Computed values

Compound & Space group & Case & Functional & Average volume per atom [Å³ per atom] & measured \\
\hline
NaC$_9$H$_7$O$_7$ & P$\bar{1}$ & -1.5% axial strain in the [001] direction & GGA-PBEsol & 10 & unstrained NaC9H7O7 (P-1): volume = 10.08 Å³/atom (296 K, diffraction) \\
xenon & P6$_3$/mmc & biaxially strained by -2.4% in the (0001) plane & r2SCAN+D3(BJ) & 59 & - \\
Hf3InO & Cmcm & -3% biaxial strain in the (001) plane & MACE-MPA-0 (machine-learned potential) & 17 & - \\
Ta-Ir compound TaIr$_2$ & Fd$\bar{3}$m & - & SevenNet-l3i5 (machine-learned potential) & 16 & - \\
C7H7ClN2S & P-1 & at 2 GPa & r2SCAN+D3(BJ) & 10 & C7H7ClN2S (P-1) at ambient pressure: volume = 11.51 Å³/atom (100 K, diffraction) \\
Pd5ZnBi & P4/mmm & +1% biaxial strain in the (001) plane & PET-MAD-S 1.6 (machine-learned potential) & 17 & - \\
lead rhodium oxide (PbRhO$_3$) & P6$_3$/mmc & - & GGA-PBEsol & 13 & - \\
sodium copper indium selenide (NaCuIn$_2$Se$_4$) & Aem2 & - & GGA-PBEsol & 27 & - \\